{"formula": "scandium lead bismuth oxide ScPb2BiO6", "sg": "P4/mmm", "xc": "MACE-MPA-0+D3(BJ) (machine-learned potential)", "remark": "without LO-TO splitting", "highest zone-center phonon [cm-1]": 653}
{"formula": "elpasolite CLYC", "xc": "PBEsol", "remark": "without LO-TO splitting", "highest zone-center phonon [cm-1]": 281}
{"formula": "Ni4GeSi3", "sg": "Pm", "xc": "GFN1-xTB (tight binding)", "remark": "doubtful: it relaxed to a cell whose proportions differ from the given one's by over 8%; without LO-TO splitting", "highest zone-center phonon [cm-1]": 296}
{"formula": "zincblende cadmium sulfide", "sg": "F-43m", "case": "+1.5% equibiaxial strain in (111), other strain components zero", "measured": "CdS (F-43m): highest zone-centre phonon 246 cm⁻¹ (film, 4.1 nm, 100 K, in situ resonant Raman)", "xc": "PBE", "remark": "without LO-TO splitting", "highest zone-center phonon [cm-1]": 206}